{"formula": "Hf2NbSe6", "sg": "R-3, rhombohedral", "xc": "LDA (VWN)", "electronic density of states near the Fermi level (within about 0.4 eV) [states/eV per atom]": 0.466}
{"formula": "SrGaTaO5", "sg": "C2/c, monoclinic", "xc": "PBEsol", "remark": "without LO-TO splitting", "top zone-centre optical mode [cm-1]": 897}
{"formula": "β-NaFeO2-type MgSiN2", "case": "uniaxial strain ε = +1.2% along [100]", "xc": "PBEsol", "softest optical mode frequency at q = 0 (negative if unstable) [cm-1]": 211.5, "direction-averaged optical dielectric constant": 4.422, "n∞ (orientational average)": 2.103}
{"formula": "Ta2V2Si4SbP3", "sg": "I4mm, tetragonal", "xc": "PBEsol", "electronic density of states near the Fermi level (within about 0.4 eV) [states/eV per atom]": 0.275, "Hill-averaged shear modulus GH [GPa]": 107.1, "aggregate Young's modulus Y (VRH) [GPa]": 265.7, "maximum zone-centre phonon frequency ω_max of the modelled cell [cm-1]": 524.7, "ΔH_mix relative to TaVSi2Sb2 (P4mm) and TaVSi2P2 (P4mm) [meV per atom]": 80.48, "Poisson's ratio (Voigt–Reuss–Hill average)": 0.240}
{"formula": "Pb4CdSTe4", "sg": "R3m, rhombohedral", "case": "sheared by +1.2% between the [11-20] and [1-100] axes", "xc": "rev-vdW-DF2", "computed band gap [eV]": 0.44}
{"formula": "Cd2Zn2SeTe3", "sg": "P-4m2", "xc": "BEEF-vdW", "E_form [eV/atom]": -0.49}
{"formula": "orthorhombic CaF2", "xc": "r2SCAN", "remark": "without LO-TO splitting", "top zone-centre optical mode [cm-1]": 428, "observed": "CaF2 (fluorite, Fm-3m): highest zone-centre phonon 323 cm⁻¹ (single crystal, 300 K, Raman spectroscopy)"}
{"formula": "CuAu-ordered GaAlN2", "sg": "P-4m2", "xc": "r2SCAN", "atomic volume [Å3/atom]": 10.9}
{"formula": "ZnNiSb2", "sg": "P-3m1, trigonal", "xc": "AM05", "electronic density of states near the Fermi level (within about 0.2 eV) [states/eV per atom]": 0.397, "⟨vF⟩ [10⁵ m/s]": 6.253}
{"formula": "stannite Cu2CdGeSe4", "sg": "I-42m, tetragonal", "case": "uniaxial strain ε = +0.8% along [100]", "xc": "HSE12s", "computed band gap [eV]": 1.16, "observed": "unstrained Cu2CdGeSe4 (tetragonal stannite, I-42m): band gap 1.2 eV (single crystal, 300 K, optical absorption)"}
{"formula": "Na5LiCl3Br3", "sg": "P1, triclinic", "xc": "HSE06", "computed band gap [eV]": 5.48}
{"formula": "Pt5Zn3", "sg": "R-3m, rhombohedral", "xc": "r2SCAN", "e-ph resistivity at room temperature (I ∥ ab) [μΩ·cm]": 8.529, "phonon contribution to the c-axis resistivity at room temperature [μΩ·cm]": 30.89, "electron-phonon coupling strength λ": 0.287, "electron MFP at room temperature [nm]": 10.86}